| Compound | Symmetry | Case | Theory | Remark | Result | measured |
|---|---|---|---|---|---|---|
| GeSi4C5 | P3m1 | - | r2SCAN meta-GGA | - | hole eff. mass (directional harmonic avg.) 0.547 m_0 | - |
| EuCdZnP2 | P3m1 | +3% biaxial strain in the (11-20) plane, other dimensions held | PW91 | - | largest local magnetic moment (spin contribution) 6.754 μB | - |
| NiZrHfSi2 | I-4m2 | - | SevenNet-l3i5 (machine-learned potential) | without LO-TO splitting | highest-frequency Γ mode without LO–TO splitting 494 cm^-1 | - |
| MoWS$_{2}$Se$_{2}$ | Pm | - | GFN1-xTB (tight binding) | - | volume per atom 18.2 Å³/atom | - |
| Re2S3Se | P3m1, trigonal | - | rev-vdW-DF2 | - | near-Fermi-level density of states (DOS, window half-width ≈ 0.2 eV) 0.785 states/eV per atom | - |
| Nb$_{3}$TaAs$_{2}$Sb$_{2}$ | Pmm2 | - | GGA-PBE | - | calculated E$_{g}$ 0.00 eV | - |
| WMoO6 | Cmm2 | started as Cmm2 (form 1) | PBE0@PBE | - | calculated direct gap E$_{g}$,dir 3.326 eV | - |
| RuAlLa$_{2}$S$_{6}$ | P4/mmm | - | MACE-MPA-0 (machine-learned potential) | - | E$_{f}$ -1.12 eV per atom | - |
| VTi$_{2}$HfSe$_{8}$ | P2 | - | GGA-PBE | - | average of the 3 shortest interatomic distances from the Se site 2.594 Å | - |
| cupric selenide (CuSe) | P4/nmm | - | PET-OMat-S (machine-learned potential) | doubtful: it includes the strain energy of another functional's geometry | ΔE (vs. P63/mmc phase) 41.06 meV per atom | - |
| PbCu$_{2}$O$_{2}$ | C2/c | biaxially strained by -2.25% in the (010) plane | r2SCAN meta-GGA | - | electron effective mass 0.41 m_0 | - |
| rutile-type silicon(IV) oxide | - | under 1.5 GPa | PET-MAD-S 1.6 (machine-learned potential) | - | volume per atom 7.8 Å³/atom | SiO2 (P42/mnm) at ambient pressure: volume 7.75 Å³/atom (diffraction) |
| B2 NiAl | Pm-3m | +1.5% biaxial strain in the (001) plane | GGA-PBEsol | - | volume per atom 11.8 Å³/atom | unstrained NiAl (Pm-3m): volume 11.96 Å³/atom (diffraction) |
| In$_{2}$AgLiTe$_{4}$ | I$\bar{4}$ | - | PET-OMat-S (machine-learned potential) | without LO-TO splitting | highest-frequency Γ mode without LO–TO splitting 292 cm^-1 | - |
| boron monoarsenide (BAs) | - | 2D form | GGA-PBEsol | - | calculated E$_{g}$ 0.76 eV | - |
| Ga2TeS | R-3m | -1% biaxial strain in the (10-10) plane | PET-OMat-S (machine-learned potential) | - | volume per atom 22.4 Å³/atom | - |